Nb3Al (space group P4/mmm)
functional: DFT (r2SCAN)
shear modulus: 61 GPa
Young's modulus: 162 GPa

Mn2HfAl (space group Fm-3m), (210) facet
functional: DFT (r2SCAN)
remark: perhaps lowered by a distortion
surface energy: 1.8 J/m2

PrZn3WN5 (space group P2_1/c)
functional: DFT (r2SCAN)
formation energy: -0.6 eV/atom

VPt2Sb3 (space group Pm)
functional: r²SCAN+rVV10
largest atomic moment: 1.66 μB
magnetisation: 0.00 T
size of the spin polarisation at Fermi level: 0.00 %

BN (space group P6_3mc)
functional: HSE06+D3
theoretical least direct gap: 9.22 eV
density: 3.59 g/cm³
energy above competing phases: 8 meV/atom
experimental value: BN (hexagonal (layered), P63/mmc): smallest direct gap 6.42 eV (film, 300 K, photocurrent excitation spectroscopy); BN (phase not stated): density 2.27 g/cm³ (theoretical density)

CrVOI2 (space group P42/mmc)
functional: DFT (r2SCAN)
formation energy: -1.1 eV/atom

Bi2SiTe5 (space group P-1)
functional: r²SCAN+rVV10
theoretical least direct gap: 0.32 eV

FePt2Cu (space group P4/mmm)
functional: DFT (r2SCAN)
density: 15.46 g/cm³
energy above competing phases: 21 meV/atom
cohesive energy: 5.29 eV/atom
states at Fermi level: 0.29 per eV per atom
experimental value: density 15.21 g/cm³ (tulameenite)

Y2FeRu (space group I4/mmm)
functional: DFT (r2SCAN)
largest atomic moment: 3.01 μB
magnetisation: 0.00 T
size of the spin polarisation at Fermi level: 0.00 %
lead of parallel spins over the best other order: -59 meV per magnetic atom

Cu5AgP2 (space group P4/nmm)
functional: r²SCAN+rVV10
density: 7.46 g/cm³
energy above competing phases: 36 meV/atom
cohesive energy: 3.92 eV/atom
states at Fermi level: 0.36 per eV per atom

ordered Cd0.2Zn0.8Te (space group I-4)
functional: DFT (r2SCAN)
shear modulus: 22 GPa
Young's modulus: 58 GPa

Y4B (space group P-31m)
functional: DFT (r2SCAN)
remark: the magnetic order is undecided
largest atomic moment: 0.36 μB
magnetisation: 0.05 T
size of the spin polarisation at Fermi level: 14 %
lead of parallel spins over the best other order: -4 meV per magnetic atom

Pd2Se (space group Pnma)
functional: DFT (r2SCAN)
magnetic moment: 0.0 μB/atom

Mg2Si2(BF4)3F9 (space group P3)
functional: DFT (r2SCAN)
magnetic moment: 0.0 μB/atom

Mo2Te3 (space group P-1)
functional: r²SCAN+rVV10
volume: 27 Å³/atom

SrMg(CO3)2 (space group R-3)
functional: diffusion Monte Carlo on cohesion (with LDA's fixed nodes)
cohesive energy by diffusion Monte Carlo: 5.84 eV per atom